Cr3Ir13 (Amm2); PBEsol (remark: doubtful); volume: 13.6 A^3/atom
1T-SiTe2 (P-3m1), +3% uniaxial strain along [11-20]; r²SCAN+D3(BJ); volume: 28.0 A^3/atom
Mn2O3 (dimanganese trioxide) (R-3, no. 148), -3% biaxial strain in (0001), no Poisson relaxation; r2SCAN; magnetic moment: 1.60 μB/atom
hafnium tantalum tin telluride HfTaSnTe6 (P3m1, no. 156); rev-vdW-DF2; density of states within about 0.2 eV of the Fermi energy: 0.601 states/eV per atom
K2In3 (I4/mmm); HSE06; calculated lowest direct band-gap energy E_dir: 0.717 eV
Mo-Ru-Co compound Mo2Ru7Co3 (Pm, no. 6), under +6.75% shear between [100] and [010]; r2SCAN; mean NN distance: 2.557 Å; d_min(Mo–first shell): 2.576 Å; largest Mo–ligand distance in the first coordination shell: 2.775 Å
C7H10O5 (P21, no. 4), at a pressure of 2 GPa; PET-MAD-S 1.6+D3(BJ) (machine-learned potential); volume: 7.9 A^3/atom; vs measured: C7H10O5 (P21) at ambient pressure: volume 8.64 Å³/atom (293 K, diffraction)
Ta2HfGe3C6 (P3m1, no. 156); r2SCAN; density of states within about 0.4 eV of the Fermi energy: 0.282 states/eV per atom; G_VRH: 79.32 GPa; VRH Young's modulus: 207.5 GPa; elastic constant C11: 328.7 GPa; elastic constant C12: 102.1 GPa; elastic constant C13: 103.2 GPa